Computed values

At the GGA-PBEsol level, Pb2ErSbO6 in Fm-3m shows a V/N of 14.3 A^3/atom. At the SevenNet-l3i5 (machine-learned potential) level, LaCuTa2O7Cl in P4/mmm shows a V/N of 15.0 A^3/atom. According to PET-MAD-S 1.6 (machine-learned potential), SrLaAgZn in Cm has a V/N of 29.2 A^3/atom. According to GGA-PBEsol, HfTa2Si2C5 in R3m has a V/N of 12.8 A^3/atom. According to GFN1-xTB (tight binding), Si6C5Sn in P3m1 has a V/N of 13.7 A^3/atom. According to GGA-PBEsol, Zn2SnSiBi4 in I-4 has a V/N of 32.1 A^3/atom. According to optPBE-vdW, FeNiCu2 in P4mm has a V/N of 11.8 A^3/atom. According to GGA-PBEsol, Zr2MnIr2CuAl2 in Fmm2 has a V/N of 14.9 A^3/atom. At the MACE-MPA-0 (machine-learned potential) level, TaCu2 in Fd-3m shows a V/N of 13.7 A^3/atom. At the PET-OMAD-S (machine-learned potential) level, In5Al3N4Sb4 in R3m shows a V/N of 20.3 A^3/atom. At the GGA-PBEsol level, Ag2CdSnSSe3 in Amm2 shows a V/N of 26.4 A^3/atom. According to DFT-LDA, SO2 in P42/mnm has a V/N of 10.2 A^3/atom. In the lab, SO2 (Aea2) shows a volume of 18.45 Å³/atom (143 K, diffraction). At the r2SCAN+rVV10 level, ZrNbGaC in P-6m2 (P-6m2 site ordering, fraction of unlike pairs = 0%) shows a V/N of 15.6 A^3/atom. According to r²SCAN, TiVCr2N4 in P2/m has a V/N of 9.2 A^3/atom. At the rev-vdW-DF2 level, HfMo2Se8 in P-3m1 shows a V/N of 28.7 A^3/atom. According to GGA-PBEsol, SrCuInS3 in Cmcm (ε_[001] = -0.5%, uniaxial) has a V/N of 20.1 A^3/atom. At the PET-OMat-S+D3(BJ) (machine-learned potential) level, C5H5FBrN in P21/m (at a pressure of 3 GPa) shows a V/N of 10.2 A^3/atom. At the EAM (force field) level, Pd5Au2Cu in I4/mmm (ε_[100] = +1.5%, uniaxial) shows a V/N of 15.0 A^3/atom. At the MACE-MPA-0 (machine-learned potential) level, KSmO2 in R-3m shows a V/N of 17.7 A^3/atom. At the GGA-PBEsol level, MgTa3Fe8 in R3m shows a V/N of 12.6 A^3/atom. At the r²SCAN level, FeMnO3 in P21/m (at a pressure of 8 GPa) shows a V/N of 9.7 A^3/atom. At the rVV10 level, ε-InSe in P-6m2 shows a V/N of 30.7 A^3/atom. According to PET-OMAD-S (machine-learned potential), Zr4SiN5 in R-3m has a V/N of 11.0 A^3/atom. According to GGA-PBEsol, La3Rh4Ge4 in Immm has a V/N of 19.9 A^3/atom. According to GGA-PBEsol, Sc3As2Se in C2/c has a V/N of 19.8 A^3/atom. At the r²SCAN level, LuInCr2O8 in P-3m1 shows a V/N of 16.9 A^3/atom. At the GGA-PBEsol level, zinc-blende GaN (ε_[110] = -0.8%, uniaxial) shows a V/N of 11.3 A^3/atom. Experimentally, unstrained GaN (P63mc) has a volume of 11.52 Å³/atom (diffraction). According to r2SCAN+rVV10, TaSnS3Se in Pm has a V/N of 23.1 A^3/atom. At the HSE level, TaIrGe in P-42m shows a V/N of 18.1 A^3/atom. At the HSE level, Co3Pd5 in Pmm2 (remark: doubtful: the cell isn't fully relaxed) shows a V/N of 14.2 A^3/atom. At the r²SCAN level, Mg2ZnCdO4 in C2/m shows a V/N of 10.4 A^3/atom. According to r²SCAN, Ba4AsI5 in Immm has a V/N of 47.3 A^3/atom.